Calculated properties

[DFT-PBEsol] Pb3Ti2SiO9 in P4/mmm, #123, at a pressure of 7.5 GPa: volume = 11.1 Å³/atom
[PBE+D3(BJ)] SrIBr in P4/nmm, #129: volume = 37.3 Å³/atom
[DFT-PBEsol] FeF2 in P42/mnm, #136, +2% [110] uniaxial strain (remark: not the ground state): density of states within about 0.2 eV of the Fermi level = 0.471 states/eV per atom, spin polarisation near the Fermi level = -100 %, largest spin moment on one atom = 3.669 μB, energy relative to the unstrained cell = 2.274 meV/atom, uniaxial stress, positive in tension = 3.686 GPa; vs expt.: unstrained FeF2 (P42/mnm): ordered moment 4 μB (for Fe, 23 K)
[PBE+D3(BJ)] BiSb3S2Te4 in R3m, #160, (001) biaxial strain, ε∥ = +2.4%, ε⊥ = 0: energy relative to the unstrained cell = 10.91 meV/atom, mean in-plane stress, positive in tension = 2.361 GPa
[DFT-PBE] ZnSnO3 in C2/m, #12, +1.5% [001] uniaxial strain: longest distance from O to its first shell of neighbours = 2.227 Å, mean transverse strain = -0.442 %
[PET-OMat-S+D3(BJ) (machine-learned potential)] Ga4Se3S in P3m1, #156: volume = 23.8 Å³/atom
[DFT-PBEsol] Cd2MgZnSe4 in P2221, #17: density = 5.010 g/cm³, mean distance to the nearest neighbour = 2.526 Å, lattice constant a = 5.949 Å, lattice constant b = 11.86 Å, lattice constant c = 5.923 Å, mean distance from the Se site to its 4 nearest neighbours = 2.572 Å
[DFT-PBE] 2H-SiC in P63mc, +2% biaxial strain in the (11-20) plane, other dimensions held: computed band gap = 2.20 eV; vs expt.: unstrained SiC (2H, P63mc): band gap 3.2 eV
[DFT-PBE] MgZnO2 in P3m1, -0.5% uniaxial strain along [1-100]: energy relative to the unstrained cell = 0.138 meV/atom, uniaxial stress, positive in tension = -0.622 GPa
[DFT-PBE] HfTiO4 in P21, #4 (remark: doubtful): hole mass (harmonic mean over directions) = 3.182 m_e
[GW (G₀W₀@PBE)] Li2ClI in R-3m, #166, (10-10) biaxial strain, ε = -3.6%: computed band gap = 5.04 eV
[r2SCAN+rVV10] Ba5Cl2Br8 in P4/n, #85: mean electron mass = 0.68 m_e
[DFT-PBEsol] hexagonal InN, uniaxial strain ∥ [1-100]: +1.5%, transverse dimensions constant (remark: without LO-TO splitting): top optical phonon = 550 cm-1; vs expt.: InN (F-43m): highest zone-centre phonon 457 cm⁻¹ (film, Raman scattering)
[DFT (r2SCAN)] RbPbI2Br in Pmmm, at 3 GPa (remark: doubtful): mean electron mass = 0.23 m_e
[DFT (r2SCAN)] In3AlGa2N6 in P31m, #157: volume = 13.3 Å³/atom
[MACE-MPA-0+D3(BJ) (machine-learned potential)] Pb2HfZrO6 in I4mm, #107: energy of formation = -2.71 eV/atom